Simulation summary

## WMoS4 [Pm], sheet, 1 layer
LDA results
ionization potential: 6.07 eV

## Br2NbSSe [C2/m], free-standing 2D crystal, 2-layer stack
r²SCAN results
ionization potential: 5.73 eV

## Li3PS2Se2(100) slab [P-421m], 6.2 Å thick film
PBE results
ionization potential: 5.91 eV

## alpha-PbO2-type tin dioxide(001) slab [Pbcn], 5.3 Å thick film
PBEsol results
ionization potential: 7.40 eV
experiment: SnO2 (P42/mnm): ionisation energy = 8.6 eV

## La2SSe2(11-20) slab [P-6m2], 9.3 Å thick film
PBE results
ionization potential: 3.93 eV

## wurtzite aluminum arsenide(10-10) slab, 17.4 Å thick film
PBE results
ionization potential: 5.20 eV
experiment: AlAs (F-43m): ionisation energy = 6 eV

## Tl2ClI [Amm2], sheet, 1 layer
PBEsol results
remark: doubtful
ionization potential: 4.94 eV

## Ge2O6Sn(001) slab [C2/c], 5.3 Å thick film
PBEsol results
ionization potential: 6.93 eV

## GaIn2SSe2, free-standing 2D crystal
PBE+D3 results
remark: doubtful
ionization potential: 5.74 eV

## Al2GaSb3, (11-20) thin film, film thickness ~9 Å, {110}-oriented with respect to the parent cubic axes, Bi in place of the outermost Sb
PBE results
ionization potential: 4.31 eV

## AgBr3Li2(010) slab [C2/m], 18.0 Å thick film
PBE+D3(BJ) results
ionization potential: 5.74 eV

## zinc blende cadmium telluride(110) slab [F-43m], 11.4 Å thick film
PBEsol results
ionization potential: 5.24 eV
experiment: ionisation energy = 5.78 eV ((110) face)

## CdPbSe2(11-20) slab [R-3m], 4.2 Å thick film
HSE06@PBE results
ionization potential: 5.53 eV

## gallium selenide, free-standing 2D crystal, at an in-plane biaxial strain of +2%
r²SCAN results
ionization potential: 6.02 eV

## lutetium tantalate(001) slab [P2/c], 10.5 Å thick film
PBE results
ionization potential: 6.54 eV

## ordered CdSe0.5Te0.5(11-20) slab [P3m1], 11.0 Å thick film
LDA results
ionization potential: 5.58 eV

## ordered In0.5Al0.5As(11-20) slab [P3m1], 8.3 Å thick film
HSEsol results
ionization potential: 5.74 eV

## ordered Mg0.5Zn0.5Se(11-20) slab [P3m1], 4.1 Å thick film
HSE06@PBE results
ionization potential: 6.79 eV

## SnGe2Sb6Te12, sheet
PBE results
ionization potential: 4.89 eV

## molybdenum ditelluride, tungsten substituting for molybdenum in a sheet, site fraction 1/12
PBEsol results
ionization potential: 4.93 eV

## quartz-type germanium dioxide(0001) slab, 7.6 Å thick film
PBEsol results
ionization potential: 8.24 eV

## rock salt sodium chloride(001) slab [Fm-3m], 5.6 Å thick film
PBE results
ionization potential: 6.83 eV
experiment: NaCl (Fm-3m): ionisation energy = 8.54 eV (photoelectric threshold)

## CrI3, sheet
PBEsol results
ionization potential: 5.64 eV

## ordered Cd0.6Hg0.4Te(100) slab [I-4m2], 4.6 Å thick film
PBE+D4 results
ionization potential: 5.17 eV

## BaCl8La2(100) slab [C2/m], 12.6 Å thick film
PBE+D3(BJ) results
ionization potential: 7.24 eV

## germanium nitride, (0001) thin film, ~8 Å thick, outermost N replaced by P
PBE+D3 results
ionization potential: 5.55 eV

## CSSiZn(11-20) slab [R3m], 6.6 Å thick film
PBE+D3(BJ) results
ionization potential: 4.87 eV

## epsilon-lutetium sulfide(0001) slab, 12.0 Å thick film
r2SCAN+rVV10 results
ionization potential: 7.52 eV

## B3 beryllium telluride(110) slab, 9.9 Å thick film
revPBE results
ionization potential: 5.29 eV

## MgTe3Zn2(11-20) slab [P3m1], 4.4 Å thick film
PBE results
ionization potential: 5.59 eV

## Cd2HgMg2Se4Te(100) slab [C2], 14.5 Å thick film
r²SCAN results
remark: doubtful: the cells may differ in a second way, such as a distortion that only some of them made, so their differences needn't come from the stated change
ionization potential: 5.83 eV

## BaF8PbSn2, free-standing 2D crystal
PBEsol results
ionization potential: 5.99 eV